Calculated properties

Crystal	Space group	Case	Method	Result	experiment
trigonal ordered Sc0.5In0.5N	P3m1, no. 156	-	PBEsol	lattice constant a 3.239 Å; lattice constant c 15.64 Å; density 6.583 g/cm³; mean distance to the nearest neighbour 2.264 Å	-
sinoite (Si2N2O)	-	biaxial ε∥ = +3%, (001) plane	PBEsol	lattice constant a 9.199 Å; lattice constant b 5.686 Å; lattice constant c 4.813 Å; density 2.643 g/cm³; mean distance to the nearest neighbour 1.687 Å; shortest distance from O to its first shell of neighbours 1.655 Å	Si2N2O (Cmc21): a = 8.872, b = 5.492, c = 4.849 Å (diffraction, on the paper's own axes); unstrained Si2N2O (sinoite, Cmc21): density 2.84 g/cm³ (calculated from X-ray cell)
orthorhombic LiSb2	Cmcm, no. 63	biaxial ε∥ = -0.75%, (100) plane	PBEsol	lattice constant a 4.106 Å; lattice constant b 16.57 Å; lattice constant c 4.142 Å; density 5.902 g/cm³; mean distance to the nearest neighbour 2.976 Å; shortest distance from Li to its first shell of neighbours 2.918 Å	-
AgSe	F-43m	-	PBEsol	lattice constant a 5.841 Å; density 6.226 g/cm³; mean distance to the nearest neighbour 2.529 Å	-
trigonal Y3Sc2InN6	P3m1, no. 156	-	r²SCAN	lattice constant a 3.355 Å; lattice constant c 16.26 Å; density 5.821 g/cm³; mean distance to the nearest neighbour 2.343 Å	-
orthorhombic CsNaMnO2	Cccm, no. 66	-	PBE+U	lattice constant a 9.920 Å; lattice constant b 10.51 Å; lattice constant c 6.999 Å	-
Au2WS4	P-42m	+3% uniaxial strain along [110]	PBE+D3(BJ)	lattice constant a 5.746 Å; lattice constant c 5.135 Å; density 6.923 g/cm³; mean distance to the nearest neighbour 2.327 Å; shortest distance from W to its first shell of neighbours 2.269 Å; longest distance from W to its first shell of neighbours 2.270 Å	-
Zr18FeCo4Si4	Pm	-	PBE	lattice constant a 7.501 Å; lattice constant b 3.525 Å; lattice constant c 19.83 Å; β of the conventional cell 100.8 °	-
tetragonal Ba2TiSnO6	P4/mmm, no. 123	-	r²SCAN	lattice constant a 4.074 Å; lattice constant c 8.114 Å; density 6.624 g/cm³; mean distance to the nearest neighbour 2.172 Å	-
rhombohedral Li2MgMn3O8	R-3m, no. 166	-	PBE	lattice constant a 5.769 Å; lattice constant c 14.68 Å; density 3.897 g/cm³; mean distance to the nearest neighbour 1.928 Å	-
trigonal NbSnTe4	P3m1, no. 156	biaxial ε∥ = +1.5%, (0001) plane	rVV10	lattice constant a 4.018 Å; lattice constant c 13.58 Å; density 6.314 g/cm³; mean distance to the nearest neighbour 2.937 Å; shortest distance from Te to its first shell of neighbours 2.891 Å; longest distance from Te to its first shell of neighbours 2.987 Å	-
trigonal K3Na11Co2O9	P3, no. 143	-	PBE+U	lattice constant a 6.747 Å; lattice constant c 10.08 Å	-
orthorhombic Cr4OS3Cl4	Pmm2, no. 25	-	rev-vdW-DF2	lattice constant a 3.343 Å; lattice constant b 4.613 Å; lattice constant c 14.77 Å; density 3.368 g/cm³; mean distance to the nearest neighbour 2.295 Å	-
trigonal LiSbS2	P-3m1, no. 164	-	PBEsol	lattice constant a 3.805 Å; lattice constant c 6.403 Å; density 3.988 g/cm³; mean distance to the nearest neighbour 2.704 Å; shortest distance from Li to another atom 2.690 Å	-
orthorhombic VTaSi2	Pmmm, no. 47	-	LDA	lattice constant a 3.353 Å; lattice constant b 3.767 Å; lattice constant c 4.388 Å; density 8.632 g/cm³; mean distance to the nearest neighbour 2.521 Å; shortest distance from V to its first shell of neighbours 2.521 Å	-
orthorhombic AuCdSn8	C222, no. 21	-	PBEsol	lattice constant a 6.612 Å; lattice constant b 11.79 Å; lattice constant c 6.590 Å; density 8.141 g/cm³; mean distance to the nearest neighbour 2.879 Å	-
tetragonal ordered W0.875Mo0.125	P-4m2, no. 115	[001] axis strained uniaxially by +0.8%	PBE	lattice constant a 5.076 Å; lattice constant c 5.105 Å; density 17.45 g/cm³; mean distance to the nearest neighbour 2.616 Å; shortest distance from W to its first shell of neighbours 2.538 Å; longest distance from W to its first shell of neighbours 3.128 Å	-
monoclinic BaScCoF7	C2/c, no. 15	-	PBE+U	lattice constant a 9.663 Å; lattice constant b 9.692 Å; lattice constant c 7.767 Å; β of the conventional cell 126.5 °	-
V2NbN3	P-6	+1.5% biaxial strain in the (0001) plane	r²SCAN	lattice constant a 5.083 Å; lattice constant c 2.769 Å; density 6.345 g/cm³; mean distance to the nearest neighbour 1.977 Å; shortest distance from Nb to its first shell of neighbours 2.150 Å; longest distance from Nb to its first shell of neighbours 2.150 Å	-
tetragonal Ba2MgCl4I2	I4/mmm, no. 139	at 2 gigapascals	PBEsol	lattice constant a 7.678 Å; lattice constant c 10.25 Å; density 3.819 g/cm³; mean distance to the nearest neighbour 2.631 Å; shortest distance from Mg to its first shell of neighbours 2.335 Å; longest distance from Mg to its first shell of neighbours 2.335 Å	-
Hf2TiS6	C2/m	+2% biaxial strain in the (001) plane	r2SCAN+D3(BJ)	lattice constant a 18.82 Å; lattice constant b 3.627 Å; lattice constant c 5.750 Å; density 5.053 g/cm³; mean distance to the nearest neighbour 2.489 Å; shortest distance from Hf to its first shell of neighbours 2.524 Å	-
Au7In3Sn2Bi3	P3m1	-	PBE	lattice constant a 4.621 Å; lattice constant c 20.50 Å; density 11.34 g/cm³; mean distance to the nearest neighbour 2.899 Å; shortest distance from Au to its first shell of neighbours 2.797 Å	-
trigonal ordered In0.5Ga0.5N	P3m1, no. 156	[1-100] axis strained uniaxially by +1.5%	PBEsol	lattice constant a 3.388 Å; lattice constant c 5.484 Å; density 6.542 g/cm³; mean distance to the nearest neighbour 1.995 Å; shortest distance from In to its first shell of neighbours 2.106 Å; longest distance from In to its first shell of neighbours 2.173 Å	-
Pt4SiGe3	Pm	-1% biaxial strain in the (100) plane	PBEsol	lattice constant a 5.777 Å; lattice constant b 3.644 Å; lattice constant c 5.976 Å; density 13.55 g/cm³; mean distance to the nearest neighbour 2.467 Å; shortest distance from Ge to its first shell of neighbours 2.490 Å	-
monoclinic SnGe7SSe7	Pm, no. 6	[001] axis strained uniaxially by +1.5%	rVV10	lattice constant a 4.480 Å; lattice constant b 3.964 Å; lattice constant c 22.93 Å; density 4.943 g/cm³; mean distance to the nearest neighbour 2.611 Å; shortest distance from Se to its first shell of neighbours 2.605 Å	-
monoclinic InGaPAs	Cm, no. 8	biaxial ε∥ = -2.25%, (001) plane	PBE	lattice constant a 13.39 Å; lattice constant b 4.033 Å; lattice constant c 7.285 Å; density 4.963 g/cm³; mean distance to the nearest neighbour 2.448 Å; shortest distance from As to its first shell of neighbours 2.447 Å	-
InSbNi2O6	R3	-2% biaxial strain in the (0001) plane	PBEsol	lattice constant a 5.100 Å; lattice constant c 14.31 Å; density 6.955 g/cm³; mean distance to the nearest neighbour 2.002 Å; shortest distance from In to its first shell of neighbours 2.104 Å; longest distance from In to its first shell of neighbours 2.253 Å	unstrained InSbNi2O6 (ordered corundum derivative (Ni3TeO6 type), R3): a = 5.216, c = 14.014 Å (powder, hexagonal setting, quoted from earlier experiment)
rhombohedral YGa3O6	R3, no. 146	biaxial ε∥ = -2%, (0001) plane	PBE	lattice constant a 5.144 Å; lattice constant c 14.16 Å; density 6.051 g/cm³; mean distance to the nearest neighbour 1.966 Å; shortest distance from Y to its first shell of neighbours 2.164 Å; longest distance from Y to its first shell of neighbours 2.379 Å	-
rhombohedral Zr5C3Si2	R-3m, no. 166	at 6 gigapascals	LDA	lattice constant a 3.245 Å; lattice constant c 47.67 Å; density 6.284 g/cm³; mean distance to the nearest neighbour 2.356 Å; shortest distance from C to its first shell of neighbours 2.228 Å; longest distance from C to its first shell of neighbours 2.321 Å	-
tetragonal ordered In0.75Ga0.25Te	I422, no. 97	-	r²SCAN	lattice constant a 8.472 Å; lattice constant c 7.184 Å; density 5.956 g/cm³; mean distance to the nearest neighbour 3.018 Å; shortest distance from Te to its first shell of neighbours 2.830 Å; longest distance from Te to its first shell of neighbours 2.830 Å	-
antiperovskite Fe3GaN	Pm-3m, no. 221	FM ordering	PBE	lattice constant a 3.796 Å; density 7.626 g/cm³; mean distance to the nearest neighbour 2.055 Å	Fe3GaN (Pm-3m): a = 3.797 Å (powder, X-ray diffraction)
tetragonal RbNaO	P4/nmm, no. 129	-	PBEsol	lattice constant a 4.560 Å; lattice constant c 6.422 Å; density 3.095 g/cm³; mean distance to the nearest neighbour 2.341 Å	-